Calculated properties

| crystal | symmetry | system | method | volume [Å³/atom] | experiment |
|---|---|---|---|---|---|
| cubic ZrSiO₄ | F4̄3m | - | DFT-PBE | 23.7 | ZrSiO4 (I41/amd): volume = 10.90 Å³/atom (diffraction) |
| tetragonal KMgSb | P4/nmm | -4.5% biaxial strain in the (110) plane | DFT-PBE | 30.8 | unstrained KMgSb (P4/nmm): volume = 31.65 Å³/atom (diffraction) |
| rhombohedral Sb | R-3m | - | PBEsol+D3(BJ) | 28.0 | volume = 30.14 Å³/atom (diffraction) |
| wurtzite BeO | P6₃mc | +0.8% uniaxial strain along [0001] | PBEsol+D3(BJ) | 6.8 | unstrained BeO (P63mc): volume = 6.90 Å³/atom (diffraction) |